First-principles data

- hcp hafnium: DFT-PBEsol lattice constant a 3.154 Å, lattice constant c 4.997 Å [measured: a = 3.188, c = 5.042 Å (α, hcp, 273 K)]
- HfRh3 in Pm-3m: RPBE theoretical band gap 0.0 eV [measured: band gap = 0 eV (Cu3Au type, a metal, no gap)]
- orthorhombic BaBiO$_2$Cl in Cmcm, (1 0 0) facet, 8.7 Å thin film: DFT-PBE ionization potential 4.5 eV
- cadmoselite (cadmium selenide), (11$\bar{2}$0) facet, 4.3 Å thin film: PBEsol+D3(BJ) (remark: doubtful: it includes the strain energy of another functional's geometry) surface energy 0.5 J/m2
- natisite-type lithium titanium silicate, point defect Li$_{\mathrm{Ti}}^{0}$, 36-site supercell: DFT-PBEsol net spin moment of the cell 2.965 μB, largest spin moment on one atom 0.976 μB
- matlockite-type BaFCl, (1 0 0) facet, 11.1 Å thin film: DFT (LDA) electron affinity 1.5 eV
- Bi$_3$SbAs$_2$Se$_3$Te$_6$, 2D form: rVV10 (remark: doubtful) electron affinity 5.1 eV
- orthorhombic WMoS$_4$ in Pmma, point defect In$_{\mathrm{Mo}}$, 1 out of 4: optB88-vdW (remark: doubtful: it includes the strain energy of another functional's geometry) substitution energy 5.5 eV
- ZrTiSi2 in Pmc21, (010) surface, 15.4 Å film: DFT-r2SCAN density of states within about 0.2 eV of the Fermi level 0.578 states/eV per atom
- rhombohedral TiTa$_2$NbC$_4$ in R3m, point defect V$_{\mathrm{Ta}}^{0}$ (site 2 of 2), 32-site supercell: DFT-r2SCAN mean outward shift of the defect site's first shell of neighbours 0.047 Å, largest shift of a host atom 0.096 Å
- orthorhombic indium(I) iodide in Cmcm: DFT-PBEsol volume 35 Å³/atom [measured: volume = 37.20 Å³/atom (diffraction)]
- orthorhombic indium monosulfide, (0 0 1) facet, 3.9 Å thin film: DFT-HSE06 electron affinity 3.7 eV
- RuCoSi in P-62m: revPBE density of states within about 0.4 eV of the Fermi level 1.045 states/eV per atom, spin polarisation near the Fermi level -43.17 %, largest spin moment on one atom 1.358 μB
- trigonal V$_2$S$_2$SeTe in P3m1: PBE+D3(BJ) lattice constant a 3.264 Å, lattice constant c 24.56 Å
- cubic SmScCo$_4$ in F$\bar{4}$3m: DFT-PBEsol (remark: doubtful) formation energy -0.2 eV/atom
- monoclinic GaAl$_3$N$_4$ in Cm: PET-OMAD-S (machine-learned potential) formation energy -1.3 eV/atom